Computed values

With LDA, we obtain for orthorhombic Ge2CO6 (space group C222) a volume of 13 Å³ per atom.
With rev-vdW-DF2, we obtain for orthorhombic IF3 (space group Cmc21) (shear strain of +4.5% between the [001] and [010] directions) a mean distance to the nearest neighbour of 2.019 Å, a shortest distance from F to its first shell of neighbours of 1.941 Å and a longest distance from F to its first shell of neighbours of 2.260 Å.
Calculations on FeSe (space group Fm-3m) with PET-OMat-S (machine-learned potential) (remark: not the ground state) yield a shear modulus (Hill average) of 9.00 GPa, a Young's modulus (Hill average) of 26.29 GPa, an energy relative to the P63/mmc structure of 137.0 meV/atom, a Poisson's ratio (Hill average) of 0.460, a longitudinal speed of sound in a polycrystal of 4.343 km/s and a transverse speed of sound in a polycrystal of 1.179 km/s.
With LDA, we obtain for MgZnHgTe3 (space group C222) (remark: doubtful: it includes the strain energy of another functional's geometry) a formation energy of -0.4 eV per atom.
Calculations on tetragonal Ba2FeTaO6 (space group P4/mmm) (-3% biaxial strain in (001), no Poisson relaxation) with rev-vdW-DF2+U (remark: not the ground state) yield a density of states within about 0.2 eV of the Fermi level of 0.051 states/eV per atom, a spin polarisation near the Fermi level of -21.67 % and a largest spin moment on one atom of 4.283 μB.
With PET-MAD-S 1.6 (machine-learned potential), we obtain for trigonal ScGaN2 (space group P3m1) (in the InGaN2 lattice) a shear modulus (Hill average) of 62.35 GPa, a Young's modulus (Hill average) of 161.2 GPa, an elastic constant C11 of 230.2 GPa, an elastic constant C12 of 85.28 GPa, an elastic constant C13 of 79.92 GPa and an elastic constant C33 of 216.3 GPa.
Calculations on orthorhombic PbHgSSe (space group Pmm2) with PBE yield a density of 7.626 g/cm³, a mean distance to the nearest neighbour of 2.742 Å, a lattice constant a of 4.414 Å, a lattice constant b of 5.801 Å, a lattice constant c of 4.412 Å and a mean distance from the Hg site to its 2 nearest neighbours of 2.533 Å.
With PBE, we obtain for delta3-MoN a density of states within about 0.4 eV of the Fermi level of 0.399 states/eV per atom.
Measurements on CuInTe2 (I-42d) find a volume of 29.33 Å³/atom (diffraction). Calculations on trigonal CuInTe2 (space group P3m1) with PET-OMAD-S (machine-learned potential) yield a volume of 30 Å³ per atom.
With PBE+D3(BJ), we obtain for cubic AuGa3 (space group Fm-3m) a density of states within about 0.2 eV of the Fermi level of 0.324 states/eV per atom and a mean Fermi velocity of 11.06 10⁵ m/s.
Calculations on monoclinic TaNbC2 (space group P2/m) with PET-OMAD-S (machine-learned potential) yield an energy relative to the C2/m order of 3.564 meV/atom.
Calculations on rhombohedral SnO2 (space group R32) with PBE yield a lowest optical phonon at the zone centre (negative if imaginary) of -49.02 cm⁻¹.
With PBE, we obtain for orthorhombic Ga3PSb2 (space group Imm2) (in the Ga3AsSb2 lattice) a mean distance to the nearest neighbour of 2.528 Å and a mean distance from the P site to its 4 nearest neighbours of 2.471 Å.
When CoSi (B20, P213) is measured, the density is 6.5 g/cm³. With PBEsol, we obtain for B2 CoSi a density of 6.852 g/cm³, a mean distance to the nearest neighbour of 2.393 Å, a lattice constant a of 2.763 Å and a mean distance from the Si site to its 8 nearest neighbours of 2.393 Å.
Calculations on monoclinic GeSn3O4 (space group Cm) with HSE03 yield a theoretical smallest direct gap of 2.424 eV.
As measured, In3PAs2 (alloy, F-43m) has a band gap of 0.7 eV (0 K, transmission edge and photoluminescence). With PBE0, we obtain for trigonal In3PAs2 (space group P3m1) a theoretical band gap of 1.1 eV.
Measurements on Al (Fm-3m) find a shear modulus of 25 GPa (approximate), a Young's modulus of 69 GPa (293 K), a Poisson's ratio of 0.34 (bulk) and a longitudinal speed of sound of 6300 m/s (mean value). Calculations on dhcp Al with r²SCAN+D3(BJ) yield a density of states within about 0.2 eV of the Fermi level of 0.358 states/eV per atom, a shear modulus (Hill average) of 42.86 GPa, a Young's modulus (Hill average) of 111.9 GPa, an energy relative to the fcc structure of 20.28 meV/atom, a Poisson's ratio (Hill average) of 0.305 and a longitudinal speed of sound in a polycrystal of 7.307 km/s.
Calculations on trigonal HfVCN (space group P3m1) with LAK (remark: doubtful: it includes the strain energy of another functional's geometry) yield a formation energy of -0.9 eV per atom.
Calculations on tetragonal RbBi (space group P4/mmm) with r2SCAN yield a density of states within about 0.2 eV of the Fermi level of 0.356 states/eV per atom and a mean Fermi velocity of 10.69 10⁵ m/s.
With PET-OMat-S (machine-learned potential), we obtain for tetragonal RuFe2Pt (space group P4/mmm) (uniaxially strained by -1.6% along [110]) a volume of 13 Å³ per atom.
With PBE+D3(BJ), we obtain for trigonal YMoSe3 (space group P3m1) (biaxial ε∥ = +2.4%, (0001) plane) a density of states within about 0.2 eV of the Fermi level of 0.486 states/eV per atom, a spin polarisation near the Fermi level of -36.57 %, a largest spin moment on one atom of 1.589 μB, an energy relative to the unstrained cell of 4.169 meV/atom and a mean in-plane stress, positive in tension of 0.454 GPa.
Calculations on cubic CdZnAl4O8 (space group F-43m) with rSCAN yield a theoretical band gap of 3.9 eV.
With r2SCAN, we obtain for monoclinic BAl7N8 (space group Cm) (remark: doubtful: it includes the strain energy of another functional's geometry) a formation energy of -1.5 eV per atom.
With PET-OMat-S (machine-learned potential), we obtain for tetragonal NaCuSe (space group P4/nmm) a lowest optical phonon at the zone centre (negative if imaginary) of 33.45 cm⁻¹.